Calculations on W2Te3Se (space group Cmce, No. 64) with r²SCAN+rVV10 yield a bulk modulus of 42 GPa. With HSE06, we obtain for PbZrO3 (space group P21/c, No. 14) a theoretical band gap of 3.72 eV. With r²SCAN, we obtain for the (10-1) surface of Sc6Se5S (space group C2/m) a work function of 2.94 eV. Calculations on K2Ni2Ti2O7 (space group P-31m) with r²SCAN+U yield a volume of 12.7 Å³/atom. Calculations on BePdI4 (space group Ibam, No. 72) with HSE06 yield a theoretical least direct gap of 2.30 eV and a theoretical band gap with spin-orbit coupling of 1.88 eV. With vdW-DF3-opt2, we obtain for TiNb2S6 (space group P63/mcm) a formation energy of -1.16 eV/atom. With r²SCAN, we obtain for LuVO4 (space group Cmcm) a volume of 14.3 Å³/atom. In experiments on LuVO4 (I41/amd), the volume is 12.80 Å³/atom (298 K, diffraction). Calculations on ZrSeS (space group Imma) with r²SCAN+rVV10 yield a density of 4.53 g/cm³, an energy above competing phases of 11 meV/atom and a cohesive energy of 5.57 eV/atom. Calculations on Hf3TiGe7TcF32 (space group Cm, No. 8) with optB88-vdW yield a formation energy of -2.88 eV/atom. Calculations on RhHf7V7W5O48 (031) (space group P1, No. 1) (on: cation) with r²SCAN yield an adsorption energy of NH3 on a metal or metalloid ion of -2.41 eV. With r²SCAN, we obtain for KBaScMoO6 (space group P42/mmc, No. 131) a shear modulus of 98 GPa and a Young's modulus of 244 GPa. With r²SCAN+U, we obtain for SrCa8Cu7F32 (space group Pmmm, No. 47) (remark: the magnetic order is undecided) a largest atomic moment of 0.81 μB, a magnetisation of 0.02 T and a lead of parallel spins over the best other order of -1 meV per magnetic atom. Calculations on Nd2Rh2Al (space group C2/c, No. 15) with r²SCAN yield a volume of 21.5 Å³/atom. With r²SCAN, we obtain for LaVO4 (space group Pbcn) a formation energy of -3.27 eV/atom. Calculations on PbGeO4 (001) (space group I41/a, No. 88) (on: anion) with r²SCAN yield an adsorption energy of H on an anion of -1.74 eV. With r²SCAN, we obtain for Lu15Co16Ni17 (space group F-43m, No. 216) a volume of 14.4 Å³/atom. With r²SCAN+rVV10, we obtain for MoAlB MAB phase a formation energy of -0.48 eV/atom. Experimentally, it has a formation enthalpy of -132 kJ/mol (layered orthorhombic MoAlB, ceramic, 298 K, thermal analysis and calorimetry with literature data for MoB and Al). Calculations on AgTaO3 (space group R-3c) (start: HSE06) with GW (G₀W₀@HSE06) yield a theoretical band gap of 4.01 eV. With r²SCAN+rVV10, we obtain for Rb2CuAl4Si2 (space group I4/mmm, No. 139) a volume of 22.4 Å³/atom. Calculations on Cr3VO6 (space group R-3) with r²SCAN+U yield a net magnetic moment of 0.00 μB/atom. With G0W0 with spin-orbit coupling, we obtain for Cs2Te2 (space group Cmce, No. 64) a theoretical band gap of 2.85 eV. With HSE06, we obtain for LaYO2(CN2) (space group Pbam, No. 55) a theoretical band gap of 4.48 eV. Calculations on Al9O (space group P3m1, No. 156) with r²SCAN+rVV10 yield a net magnetic moment of 0.00 μB/atom. Calculations on Zn12Sn5Si7N24 (space group P1) with r²SCAN+rVV10 yield a shear modulus of 96 GPa and a Young's modulus of 246 GPa.